MgFe2O3 in Immm / MACE-MPA-0 (machine-learned potential) / highest zone-centre vibration of the computed cell 427.7 cm⁻¹
AuPd2Al4 in Cmmm / HSE06 hybrid DFT / calculated band gap 0.00 eV
CuInSn in P4_2/mmc / GGA-PBEsol / phonon-limited resistivity at 300 K 7.5 μΩ cm
CdHg3Zn2Se6 in P3m1 / r2SCAN meta-GGA (remark: doubtful: the gap is so narrow that the bands may be crossed or inverted) / calculated smallest direct gap 0.106 eV
Ag3Al5 in P2/m / PET-MAD-S 1.6 (machine-learned potential) / formation energy -0.03 eV/atom
NaBrF2 in P63/mmc / AM05 / hole mass (harmonic mean over directions) 1.322 m_e
chalcopyrite copper gallium disulfide in I-42d, uniaxial strain ∥ [110]: -1% / HISS+SOC / calculated smallest direct gap 2.895 eV / energy relative to the unstrained cell 0.624 meV/atom / uniaxial stress, positive in tension -1.077 GPa; vs experiment: CuGaS2 (I-42d): band gap = 2.53 eV (with an exciton binding energy of 29 meV added, extrapolated to 0 K, by photoluminescence, on a single crystal)
SrIn2O4 in Pnma, -2% biaxial strain in the (010) plane / GGA-PBEsol (remark: without LO-TO splitting) / highest zone-center phonon frequency 607 cm-1
ordered Mg0.4Cd0.4Hg0.2Te in Imm2, -1.6% biaxial strain parallel to (100) / GGA-PBEsol (remark: doubtful) / mean electronic relative permittivity 8.114 / long-wavelength refractive index (mean over directions) 2.849
strontium aluminum niobate in I4/m / BEEF-vdW (remark: doubtful) / bulk modulus 163 GPa
chalcopyrite AgAlS2 in I-42d / B3LYP / calculated band gap 3.54 eV; vs experiment: band gap = 3.13 eV (chalcopyrite)
Ni2CuPb in I4/mmm / HSE06 hybrid DFT / formation energy 0.09 eV/atom
ordered In0.25Ga0.25Al0.5P0.75As0.25 in Cm / HSE12s / calculated smallest direct gap 2.272 eV
CrSnS2 in R-3m / r2SCAN meta-GGA (remark: not the ground state) / density of states within about 0.2 eV of the Fermi level 0.308 states/eV per atom / mean Fermi velocity 5.346 10⁵ m/s / spin polarisation near the Fermi level 57.32 % / largest spin moment on one atom 2.849 μB
ordered Sn0.125Ge0.25Si0.625 in Pmm2, -1.2% biaxial strain parallel to (100) / GGA-PBEsol / lowest optical phonon at the zone centre (negative if imaginary) 63.84 cm⁻¹
Rh2LiSi2 in P4/mbm / r2SCAN meta-GGA / calculated band gap 0.00 eV
Cr7Ir in I4/mmm / PET-OMat-S (machine-learned potential) / formation energy 0.02 eV/atom
magnesium telluride in F-43m, -2% biaxial strain parallel to (111) / GGA-PBEsol / energy relative to the unstrained cell 5.234 meV/atom / mean in-plane stress, positive in tension -1.271 GPa
half-Heusler TaPtGa, uniaxial strain ∥ [110]: -1% / r2SCAN meta-GGA / density 13.62 g/cm³ / mean distance to the nearest neighbour 2.599 Å / shortest distance from Pt to its first shell of neighbours 2.599 Å / longest distance from Pt to its first shell of neighbours 2.609 Å / mean transverse strain 0.323 %
Fr2NbOF5 in I4mm / MS1 / calculated band gap 4.93 eV
ordered Li0.5K0.5AlS2 in I-4 / DSH / calculated smallest direct gap 5.697 eV
Al4NPAs2 in P-42m, (001)-plane biaxial strain: +2%, cell clamped out of plane / r2SCAN meta-GGA / energy relative to the unstrained cell 9.955 meV/atom / mean in-plane stress, positive in tension 4.158 GPa
Na5LiO6 in R32 / r2SCAN meta-GGA / volume 12.0 Å³/atom
CoN in F-43m, -4.5% uniaxial strain along [110] / r2SCAN meta-GGA / density 6.541 g/cm³ / mean distance to the nearest neighbour 1.805 Å / shortest distance from N to its first shell of neighbours 1.805 Å / longest distance from N to its first shell of neighbours 1.835 Å / mean transverse strain 1.797 %
Cs2CaCl4 in I4/mmm / HSE06 hybrid DFT / calculated band gap 6.43 eV
Ti2TaAl3 in P2/m / GGA-PBEsol / formation energy -0.36 eV/atom
HfAu2Zn in P4/mmm / GGA-PBEsol (remark: without LO-TO splitting) / highest zone-center phonon frequency 152 cm-1
Mg2CdSc6Ga3 in Cmmm / r2SCAN meta-GGA / density of states within about 0.4 eV of the Fermi level 0.656 states/eV per atom
Al2PSb in R3m / MS1 / calculated smallest direct gap 1.026 eV
Ag2CrO2 in P-3m1 / BLYP (remark: without LO-TO splitting) / highest zone-center phonon frequency 533 cm-1
ordered Mg0.25Cd0.75Te in P-43m / SCAN+rVV10 / calculated band gap 1.45 eV
MgLu3O in Pm-3m / MACE-MPA-0 (machine-learned potential) / longitudinal speed of sound in a polycrystal 3.866 km/s / transverse speed of sound in a polycrystal 2.067 km/s / elastic Debye temperature 247.3 K